Calculated properties

Q: What does DFT (PBEsol) give for Ge1 Se4 Te1 (Cmmm) (at a pressure of 1.5 GPa)?
A: The a-axis length is 8.810 Å, the unit-cell edge length b is 9.036 Å, the c lattice constant is 3.852 Å, the volumetric mass density is 5.590 g/cm³ and the average nearest-neighbour interatomic distance is 2.585 Å.

Task: estimate the DFT (PBEsol) result for trigonal Te (P3221) (-1.6% uniaxial strain along [11-20]).
Answer: a-axis length 4.292 Å, c lattice constant 5.978 Å, volumetric mass density 6.735 g/cm³, average nearest-neighbour interatomic distance 2.905 Å, d_min(Te–first shell) 2.904 Å and first-shell Te bond distance (max.) 2.908 Å
In experiments on unstrained Te (hexagonal chains, P3121), the density is 6.25 g/cm³ (298 K). In experiments on unstrained Te (trigonal chain structure, P3121), a = 4.451, c = 5.926 Å (x-ray diffraction).